Computed values

We ran HSEsol on ScNbN2O (Cmmm) (+2% uniaxial strain along [010]) and found that its theoretical band gap is 2.2 eV.
We ran MACE-MPA-0 (machine-learned potential) on Ga3PSb2 (Imm2) (-3.6% biaxial strain in the (010) plane, other dimensions held) and found that its energy relative to the unstrained cell is 30.98 meV/atom and its mean in-plane stress, positive in tension is -5.726 GPa.
Experimentally, RbAgF3 (I4/mcm) has a volume of 16.94 Å³/atom (diffraction). We ran r²SCAN on RbAgF3 (Pm-3m) (started as I4/mcm) and found that its volume is 16 Å³ per atom.
We ran TPSS on CdMnTe2 (Pmmm) and found that its largest spin moment on one atom is 4.206 μB.
We ran DFT-LDA on HfZr3C2N2 (#8) ((001) plane strained biaxially by -4.5%) (remark: doubtful: the k-mesh, or the interpolation on it, may be too coarse) and found that its density of states within about 0.2 eV of the Fermi level is 0.249 states/eV per atom.
When HfPtSe4 (#10) is calculated with vdW-DF2 (remark: without LO-TO splitting), the top optical phonon is 199 cm⁻¹.
When In2Ga2AlP5 (R3m) (at 0.5 GPa) is calculated with PBE+D3(BJ), the theoretical band gap is 0.9 eV.
When Li2NbBiO6 (#148) ((0001) plane strained biaxially by +3%) is calculated with GGA-PBE, the volume is 12 Å³ per atom.
When GeSSe (#156) (+1% uniaxial deformation along [1-100]) is calculated with PBE+D3(BJ), the volume is 21 Å³ per atom.
When Mn3SnC (#221) ((001) plane strained biaxially by +1%) is calculated with GGA-PBE, the volume is 12 Å³ per atom.
We ran HSEsol on brucite-type H2CoO2 and found that its largest spin moment on one atom is 2.718 μB.
We ran GGA-PBE on Sb3Ga2P4As (#160) and found that its volume is 29 Å³ per atom.